{"formula": "Ag1 Au1 Cs2 K2 Sb2", "sg": "P-1", "xc": "HLE16", "effective mass of electrons [m₀]": 0.54}
{"formula": "Bi1 F6 In1", "sg": "R-3", "xc": "PET-MAD-S 1.6 (machine-learned potential)", "remark": "doubtful: it relaxed to a cell whose proportions differ from the given one's by over 8%", "G_Hill [GPa]": 13.86, "polycrystalline Young's modulus (Hill) [GPa]": 32.58, "elastic constant C11 [GPa]": 26.34, "elastic constant C12 [GPa]": 0.42, "elastic constant C13 [GPa]": 19.08, "elastic constant C33 [GPa]": 59.14}
{"formula": "2H-SiC", "sg": "P63mc", "case": "-1.5% biaxial strain in the (11-20) plane", "xc": "DFT-r2SCAN", "remark": "without LO-TO splitting", "top zone-centre optical mode [cm^-1]": 880, "measured": "unstrained SiC (3-layer polytype, F-43m): highest zone-centre phonon = 795 cm⁻¹ (Raman)"}
{"formula": "As1 Cl1 Se1", "sg": "P3m1", "case": "ε_biax = +3% in the (0001) plane", "xc": "DFT (LDA)", "frequency of the lowest Γ-point optical mode (negative values denote imaginary frequencies) [cm^-1]": 106.3}
{"formula": "Fe1 In1 La2 O6", "sg": "R-3", "case": "in the unit cell of La2GaFeO6", "xc": "r²SCAN+rVV10", "magnetization M [μB/atom]": 0.50}
{"formula": "Au4 In4 La1 Sc2 Y1", "sg": "C2/m", "xc": "DFT (LDA)", "density of states within about 0.4 eV of the Fermi energy [states/eV per atom]": 0.674}
{"formula": "tetragonal zircon BiVO4", "xc": "HISS", "calculated E_gap [eV]": 4.23}
{"formula": "Al4 As4 S1 Zn1", "sg": "R3m", "xc": "DFT-r2SCAN", "E_f [eV per atom]": -0.70}
{"formula": "B8 Ca1 Mg1 Nb2", "sg": "Immm", "xc": "DFT-r2SCAN", "density of states within about 0.4 eV of the Fermi energy [states/eV per atom]": 0.203}
{"formula": "N3 Sb2 Ta1", "sg": "P4/mmm", "xc": "DFT-HSE06", "density of states within about 0.2 eV of the Fermi energy [states/eV per atom]": 0.308}
{"formula": "S1 Se2 Sn3 Te3", "sg": "P3m1", "case": "in the unit cell of Pt3SSe2Te3", "xc": "rVV10", "remark": "without LO-TO splitting", "top zone-centre optical mode [cm^-1]": 256}
{"formula": "MgAuCuGa", "sg": "F-43m", "xc": "BLYP", "frequency of the lowest Γ-point optical mode (negative values denote imaginary frequencies) [cm^-1]": 65.69}
{"formula": "Bi1 Ca1 Te3", "sg": "C2/m", "xc": "DFT-HSE06", "remark": "doubtful: it relaxed to a cell whose proportions differ from the given one's by over 8%", "frequency of the lowest Γ-point optical mode (negative values denote imaginary frequencies) [cm^-1]": 33.38}
{"formula": "Au4 Pt1 Rh4", "sg": "I4/mmm", "xc": "DFT (LDA)", "remark": "doubtful: it includes the strain energy of another functional's geometry", "E_f [eV per atom]": 0.20}
{"formula": "Co5 Mo1", "sg": "Cmmm", "xc": "MACE-MPA-0 (machine-learned potential)", "frequency of the lowest Γ-point optical mode (negative values denote imaginary frequencies) [cm^-1]": 126.8}
{"formula": "F6 Mg1 Zn2", "sg": "P-31m", "case": "under 4 GPa pressure", "xc": "mTASK", "calculated E_gap [eV]": 7.52}
{"formula": "Ag3 Bi1 Mg2 O6", "sg": "C2/m", "xc": "HISS+SOC", "calculated E_g^dir [eV]": 2.339}
{"formula": "Na2O", "sg": "Fm-3m", "xc": "DFT (LDA)", "G_Hill [GPa]": 36.72, "polycrystalline Young's modulus (Hill) [GPa]": 90.86, "elastic constant C11 [GPa]": 121.8, "elastic constant C12 [GPa]": 25.55, "elastic constant C44 [GPa]": 30.60, "maximum zone-centre phonon frequency ω_max of the modelled cell [cm^-1]": 370.9}
{"formula": "Cu1 Mg1 P1", "sg": "P4/nmm", "xc": "DFT (LDA)", "volume [Å^3/atom]": 14.4}
{"formula": "HfW2TiO8", "sg": "Cmmm", "xc": "PBEsol+DMFT", "largest local d moment surviving at long times in the paramagnet [Bohr magnetons]": 0.056, "maximum equal-time d-shell moment [Bohr magnetons]": 1.159, "quasiparticle mass enhancement factor m*/m_b": 1.018}
{"formula": "LuGaB2O6", "sg": "R-3", "xc": "DFT-PBEsol", "longitudinal wave velocity of the polycrystalline aggregate [km s⁻¹]": 6.860, "transverse sound velocity v_t of the polycrystalline aggregate [km s⁻¹]": 3.675, "elastic Debye temperature θ_D [K]": 569.5}
{"formula": "Fr1 Li3 S2", "sg": "P-3m1", "case": "ε_biax = +2% in the (10-10) plane", "xc": "HSE06+BSE", "lowest direct exciton binding energy [eV]": 0.945, "index of refraction at 589 nm (excitons included)": 2.104}
{"formula": "Fe3 Ga2 In1 Ir3 Ti3", "sg": "Imm2", "xc": "vdW-DF-C09", "volume [Å^3/atom]": 13.7}
{"formula": "As1 Li2 Te4 Tl1", "sg": "I-42m", "xc": "DFT-PBEsol", "volume [Å^3/atom]": 29.2}
{"formula": "F4 La2 Se2 Sr1", "sg": "I4/mmm", "xc": "evGW0@PBEsol", "calculated E_g^dir [eV]": 3.235}
{"formula": "Cd4 Mg2 S1 Se4 Te1", "sg": "C2/m", "xc": "DFT-r2SCAN", "unit-cell edge length a [Å]": 6.942, "unit-cell edge length b [Å]": 12.02, "unit cell dimension c [Å]": 6.918, "ρ_calc [g/cm^3]": 5.941, "⟨d_NN⟩ [Å]": 2.747, "β (conventional cell) [deg]": 109.4}
{"formula": "SrSnSeTe", "sg": "Pmm2", "xc": "DFT-PBEsol", "transverse sound velocity v_t of the polycrystalline aggregate [km s⁻¹]": 1.803, "elastic Debye temperature θ_D [K]": 188.6}
{"formula": "Pb7 Se2 Te5", "sg": "C2/m", "xc": "MACE-MPA-0 (machine-learned potential)", "E_f [eV per atom]": -0.47}
{"formula": "Ba2 O6 Y1 Zr1", "sg": "C2/m", "xc": "DFT-HSE06", "density of states within about 0.2 eV of the Fermi energy [states/eV per atom]": 0.720, "G_Hill [GPa]": 57.13, "polycrystalline Young's modulus (Hill) [GPa]": 148.0, "VRH Poisson's ratio": 0.295, "longitudinal wave velocity of the polycrystalline aggregate [km s⁻¹]": 5.834, "transverse sound velocity v_t of the polycrystalline aggregate [km s⁻¹]": 3.143}
{"formula": "Al1 Nb1 Pd2", "sg": "P4/mmm", "xc": "DFT-HSE06", "volume [Å^3/atom]": 15.0}
{"formula": "Ag1 Br4 In1 Rb2", "sg": "P2/m", "xc": "optB88-vdW", "volume [Å^3/atom]": 35.2}
{"formula": "Ni4 W1", "sg": "R-3m", "case": "in the unit cell of WPd4", "xc": "AM05", "density of states within about 0.2 eV of the Fermi energy [states/eV per atom]": 1.904, "electron spin polarization in an energy window around E_F [%]": -60.71, "max. atomic spin moment m_s [Bohr magnetons]": 0.717}